Simulation summary

compound; space group; case; observed; method; remark; computed band gap [eV]
(110) ZnMgSr₂ surface; P4/mmm; slab thickness = 11.0 Å; -; hybrid DFT (HSE06); -; 0.00
(100) Cu₂Y₂O₅ surface; C2/m; slab thickness = 17.2 Å; -; hybrid DFT (HSE06); -; 0.00
ZrHfS₂Se₂; C2/m; two-dimensional (2D) nanosheet, 5 layers thick; -; HSE06+D3(BJ); -; 1.39
PbHg₂BeS₄; P4̄2m; -; -; sX-LDA; -; 0.52
Mg2Zn3S4Se; Cm; (010) surface, 3.9 Å film; -; hybrid DFT (HSE06); -; 4.12
NbAl4; Cm; -; -; DFT (r2SCAN); -; 0.00
CrPd3Cu3; -; (0001) film, about 11 Å thick (on the ordered crystal's own axes); -; hybrid DFT (HSE06); not the ground state; 0.00
Hf2ZrNbN4; R-3m; -; -; hybrid DFT (HSE06); -; 0.00
AgRu₂Y₄; R3̄m; -; -; DFT (r2SCAN); -; 0.00
MoTi₂Ge₆; C222; -; -; DFT (r2SCAN); -; 0.00
InAl₃Cu₂Au₂Te₈; C2; -; -; DFT (PBEsol); -; 0.45
GaAgV₄C₂; P6̄m2; -; -; HSE12; -; 0.00
Cu₂Pb₃SrO₆; C2; -; -; HSE12; doubtful: the cells may be in different spin or electronic states, so their differences needn't come from the stated change; 2.25
(001) tetragonal KBH₄ surface; -; slab thickness = 16.3 Å; -; HISS; -; 7.52
(110) MnV₃ surface; Fm3̄m; slab thickness = 6.1 Å; -; DFT (PBEsol); -; 0.00
AlBi₂ScO₆; P2₁/c; -; -; HISS; -; 4.25
GaHf₄Si; I422; -; -; hybrid DFT (HSE06); -; 0.00
Si₃Te₄; C2/m; -; -; HSE03; -; 0.00
(110) Cu₂AgY₃ surface; P4/mmm; slab thickness = 9.8 Å; -; DFT (PBEsol); -; 0.00
In₂Ti₆O; Fm3̄m; -; -; HISS; -; 0.31
Zr₄N₅; I4/m; -; -; hybrid DFT (HSE06); -; 0.00
Pt₃CoFe₂; P2/m; -; -; HISS; -; 0.00
Al₂In₃B₃P₈; P222; -; -; DFT (r2SCAN); -; 0.75
MoWSSe₃; Pm; -; -; DSH; -; 1.50
(010) In₂Au₃Sb surface; Cmcm; slab thickness = 3.7 Å; -; HSEsol; -; 0.00
(101̄0) Zn₃PtSc₃Si₂ surface; P6̄2m; slab thickness = 11.3 Å; -; hybrid DFT (HSE06); -; 0.00
Al₄Co₅Fe; P4/mmm; -; -; PBEsol+DMFT; -; 0.00
(010) Bi₃PS₃ surface; P2₁/m; slab thickness = 8.1 Å; -; PBEsol+D3(BJ); -; 0.65
(110) Pd₃RuSc₄ surface; P4/mmm; slab thickness = 11.3 Å; -; DFT (PBEsol); -; 0.00
TiCu₃LiTe₄; P4̄3m; -; band gap 1.34 eV (powder, diffuse reflectance); hybrid DFT (HSE06); -; 1.79
(112̄0) Cd₄MgSe₂Te₃ surface; R3m; slab thickness = 4.5 Å; -; hybrid DFT (HSE06); -; 2.88
Hg₄MgSeTe₄; Imm2; -; -; HISS; -; 0.60